At the revPBE level, trigonal YGaN2 (space group P3m1) (with the lattice vectors of InGaN2) shows a calculated smallest direct gap of 1.697 eV.
At the PET-OMat-S (machine-learned potential) level, rhombohedral NaTiNI (space group R3m) (remark: without LO-TO splitting) shows a highest zone-center phonon of 361 cm-1.
At the WC level, β-tin Ge shows a calculated band gap of 0.00 eV.
At the PET-OMat-S (machine-learned potential) level, monoclinic BaMoP2O8 (space group C2/m) (+2% biaxial strain in (001), no Poisson relaxation) shows an energy relative to the unstrained cell of 6.036 meV/atom and a mean in-plane stress, positive in tension of 3.144 GPa.
At the DFT (PBE) level, Sb4GaVO10 (space group Cm) (-1.6% biaxial strain in the (001) plane) shows a longest distance from V to its first shell of neighbours of 1.729 Å and a strain normal to the (001) plane of 0.434 %.
According to PET-OMat-S (machine-learned potential), hexagonal Au3Ag3Ga2 (space group P-6m2) has a volume of 17.6 Å³/atom.
At the MACE-MPA-0 (machine-learned potential) level, trigonal EuSnN2 (space group P3m1) (-0.8% biaxial strain parallel to (0001)) shows an energy relative to the unstrained cell of 0.139 meV/atom and a mean in-plane stress, positive in tension of -0.164 GPa.
According to MACE-MPA-0 (machine-learned potential), Co3Cu2 (space group P-3m1) (+2.4% uniaxial strain along [0001]) has a volume of 11.5 Å³/atom.
In the lab, SiO2 (P42/mnm) at ambient pressure shows an optical gap of 8.75 eV (single crystal, 290 K, optical absorption threshold). According to HSE06 hybrid DFT, high cristobalite (SiO2) (under 4.5 GPa pressure) has a calculated smallest direct gap of 7.207 eV.
At the DFT-LDA level, cubic Li2AgAl (space group F-43m) shows a density of states within about 0.2 eV of the Fermi level of 0.323 states/eV per atom and a mean Fermi velocity of 9.901 10⁵ m/s.
At the optB88-vdW level, beta-ZnP2O6 shows a calculated band gap of 5.02 eV.
According to DFT (PBE), hexagonal AgSn2 (space group P6/mmm) has a density of states within about 0.2 eV of the Fermi level of 0.431 states/eV per atom.